Simulation summary

When a (100)-oriented surface of V8N (P42/mnm, No. 136) (film thickness 17.2 Å) is calculated with GGA-PBEsol, the vacuum work function is 4.76 eV.
We ran PBEsol+SOC on a (010) film of CN (about 11 Å thick) and found that its vacuum work function is 4.16 eV.
When a nanosheet of GdTe3 (Cmcm, No. 63) (2-layer stack) is calculated with rVV10, the vacuum work function is 5.07 eV.
We ran rVV10 on a nanosheet of VSe2 (P63/mmc, No. 194) (2-layer stack) (remark: doubtful) and found that its vacuum work function is 5.44 eV. Experimentally, VSe2 (P-3m1) has a work function of 5 eV (film, 1 layer, 300 K, synchrotron photoemission).
When a (100) slab of PdNi4 (slab thickness ca. 7 Å, Miller indices {211} in the underlying cubic lattice, Pt substitution at the outermost Ni positions) is calculated with PBEsol+SOC, the vacuum work function is 5.36 eV.
When a nanosheet of Ti2Sn3SSe9 (Cm, No. 8) (2-layer stack) is calculated with rVV10, the vacuum work function is 5.91 eV.
We ran GGA-PBEsol on a (100)-oriented surface of CaCuAl (Pnma, No. 62) (film thickness 7.0 Å) and found that its vacuum work function is 3.80 eV.
We ran MS1 on the (001) surface of Au2Ag3 (C2/m) (4.5 Å film) and found that its vacuum work function is 4.42 eV.
We ran DFT-LDA on a (110)-oriented surface of Ru4IrNiAl4 (P4mm, No. 99) (film thickness 8.3 Å) and found that its vacuum work function is 5.15 eV.
When a (100)-oriented surface of HfVGa (P4/nmm, No. 129) (film thickness 5.5 Å) is calculated with r²SCAN, the vacuum work function is 3.91 eV.
When a (110)-oriented surface of WAl (P4/nmm, No. 129) (film thickness 11.5 Å) is calculated with rev-vdW-DF2, the vacuum work function is 4.86 eV.
When a (001)-oriented surface of rock-salt YSe (Fm-3m, No. 225) (film thickness 14.2 Å) is calculated with WC, the vacuum work function is 2.73 eV.
We ran r²SCAN on a (100)-oriented surface of W3Si4 (I4/mmm, No. 139) (film thickness 7.9 Å) and found that its vacuum work function is 4.57 eV.
When a (110)-oriented surface of Sc3CoZn2 (P4/mmm, No. 123) (film thickness 9.0 Å) is calculated with HSE (remark: doubtful), the vacuum work function is 3.74 eV.
When a (100)-oriented surface of Zr3Ir (I-42m, No. 121) (film thickness 13.3 Å) is calculated with HISS, the vacuum work function is 3.40 eV.
When a (100)-oriented surface of Nb8V2Mo (C2/m, No. 12) (film thickness 22.6 Å) is calculated with HSEsol, the vacuum work function is 4.13 eV.
We ran HISS on a (10-10)-oriented surface of SnAs (P63/mmc, No. 194) (film thickness 3.4 Å) (remark: doubtful) and found that its vacuum work function is 4.76 eV.
When a (001) slab of HfVO4 (thickness ≈ 10 Å, indexed as {110} in the underlying tetragonal cell, Se substituted for the outermost O) is calculated with mBEEF (remark: doubtful), the vacuum work function is 6.37 eV.
We ran DFT-LDA on a (100)-oriented surface of CaCl2-type PtO2 (film thickness 8.9 Å) and found that its vacuum work function is 6.98 eV.
We ran HSEsol on a (100)-oriented surface of SrPd2Si2 (I4/mmm, No. 139) (film thickness 8.5 Å) and found that its vacuum work function is 3.82 eV.
We ran r2SCAN+SOC on the (11-20) surface of ThSi2 (P6/mmm) (12.3 Å film) and found that its vacuum work function is 3.66 eV.
We ran GGA-PBEsol on a (100)-oriented surface of Ta5Cr (C2/m, No. 12) (film thickness 9.7 Å) and found that its vacuum work function is 4.01 eV.
We ran r2SCAN+rVV10+SOC on the (11-20) surface of ZnInF6 (R-3) (10.5 Å film) and found that its vacuum work function is 10.27 eV.
When a (100)-oriented surface of Nb2W2Mo3 (C2/m, No. 12) (film thickness 14.9 Å) is calculated with DFT-LDA, the vacuum work function is 4.14 eV.
When a (100)-oriented surface of BaRu2O6 (Pbam, No. 55) (film thickness 12.0 Å) is calculated with r²SCAN, the vacuum work function is 4.72 eV.
When a (010)-oriented surface of Sc2Pt2Ga3Al (Cm, No. 8) (film thickness 4.2 Å) is calculated with GGA-PBEsol, the vacuum work function is 4.35 eV.
We ran GGA-PBEsol on a (001)-oriented surface of K3WS4 (I-43m, No. 217) (film thickness 11.4 Å) and found that its vacuum work function is 3.20 eV.
We ran GGA-PBEsol on a (001)-oriented surface of YRuO4 (P21/c, No. 14) (film thickness 3.6 Å) (remark: doubtful: this method may have relaxed the cell to another structure than the given one) and found that its vacuum work function is 4.71 eV.
When a (0001) film of Ga2PAs (about 13 Å thick) is calculated with DFT-LDA, the vacuum work function is 4.23 eV.
We ran HSE on the (100) surface of HfZrTi2As2 (I4mm) (7.5 Å film) and found that its vacuum work function is 3.78 eV.
We ran GGA-PBEsol on a (110)-oriented surface of ordered ZrIn0.5Al0.5 (Pmmm, No. 47) (film thickness 5.0 Å) and found that its vacuum work function is 4.25 eV.
We ran r2SCAN+rVV10 on a (110)-oriented surface of Hf2FeCu (Fm-3m, No. 225) (film thickness 8.9 Å) and found that its vacuum work function is 4.19 eV.